Ru5Ge in P2/m
functional: LAK
average DOS within approximately ±0.4 eV of the Fermi level: 1.013 states/eV per atom

InGa3Al2Sb6 in P2
functional: GGA-PBEsol
average DOS within approximately ±0.4 eV of the Fermi level: 0.383 states/eV per atom

Fe2CoPt in I-4m2
functional: r²SCAN
average DOS within approximately ±0.2 eV of the Fermi level: 0.800 states/eV per atom
Fermi velocity averaged over the Fermi surface: 3.214 10⁵ m/s
spin polarization near the Fermi level: -66.53 %
elastic stiffness coefficient c11: 101.3 GPa
elastic stiffness coefficient c12: 364.3 GPa
elastic stiffness coefficient c13: 146.8 GPa

Co9Se8 in I4/mmm, V_Co^{0} defect (7-fold site), 34 atoms/cell
functional: r²SCAN
average DOS within approximately ±0.4 eV of the Fermi level: 0.547 states/eV per atom

RbAlSbH in R3m, (11-20) surface, t_film = 4.4 Å
functional: r²SCAN
electron affinity χ: 1.83 eV

MgScPd4Sn2 in R-3m, V_Mg^{0} defect, 32-site supercell, all Δμ = 0 relative to the elemental phases
functional: GGA-PBEsol
ΔE_f: 1.99 eV

A15 Nb3Pt in Pm-3n, Li substituting for Nb, 1 in 24
functional: r²SCAN
average DOS within approximately ±0.4 eV of the Fermi level: 0.901 states/eV per atom

CaZnAsCl in R-3m, atomically thin sheet, 2L
functional: HSEsol
electron affinity χ: 3.58 eV

CsCaHClF in Pmmm
functional: GGA-PBEsol
atomic volume: 23.4 A^3/atom

Pt2Sn2MoWS12 in C2
functional: PET-OMat-S (machine-learned potential)
remark: doubtful: it includes the strain energy of another functional's geometry
excess enthalpy over a mechanical mixture of P312 PtSnMoS6 and P312 PtSnWS6: -0.932 meV atom⁻¹

V5Ru2 in C2/m, (001) surface, t_film = 13.1 Å
functional: r2SCAN+SOC
average DOS within approximately ±0.2 eV of the Fermi level: 0.810 states/eV per atom

Hf5Co4Zn in P4/mmm, (110) surface, t_film = 6.7 Å
functional: GGA-PBEsol
work function Φ: 4.12 eV

AgIn3P2Se2 in P-4m2, Pb_In defect (next to 4 P), 1 of 12 replaced
functional: MS-PBEl
theoretical energy separation between the highest filled and lowest empty states: 0.000 eV

Ba2PdSn6 in P-3m1
functional: PET-OMAD-S (machine-learned potential)
bulk modulus B_0: 41 GPa

InGa3PAs3 in Pmm2
functional: r²SCAN
theoretical widest band gap in the vicinity of the Fermi level: 0.909 eV
theoretical energy separation between the highest filled and lowest empty states: 0.909 eV

LaCuIn2, (001) film, about 11 Å thick (on the ordered crystal's own axes), with Al for the outermost In
functional: HSE
work function Φ: 4.01 eV

NbPt2Pd6 in C2/m
functional: PET-OMAD-S (machine-learned potential)
lowest zone-centre optic mode frequency (negative when imaginary): 106.1 1/cm

LiCrSe2 in R-3m, (11-20) surface, 7.3 Å film
functional: HISS
electron affinity χ: 4.57 eV

Hf2MoPtSi2 in Pmc21, (010) surface, t_film = 15.4 Å
functional: GGA-PBEsol
work function Φ: 4.33 eV

WTe2 in Pmn21, sheet, 2 layers
functional: r2SCAN+rVV10
work function Φ: 4.67 eV
observed: WTe2 (Pmn21): work function 4.9 eV ((001) face, laser ARPES)

Mn2Pt6Ni in Fmmm, (001) surface, t_film = 5.8 Å
functional: r²SCAN
remark: not the ground state
average DOS within approximately ±0.2 eV of the Fermi level: 0.914 states/eV per atom
spin polarization near the Fermi level: -4.36 %
largest local spin magnetic moment μ_spin: 4.297 μB

Hf6MnAsP in P-6
functional: MACE-MPA-0 (machine-learned potential)
bulk modulus B_0: 140 GPa

Mg2CuAl in P63/mmc, (11-20) surface, t_film = 10.9 Å
functional: HSEsol
remark: doubtful: it includes the strain energy of another functional's geometry
surface energy σ: 1.04 J/m²

orthorhombic ZnGeN2 in Pna21, (010) surface, t_film = 9.6 Å
functional: HSE
E_vac − E_VBM: 6.83 eV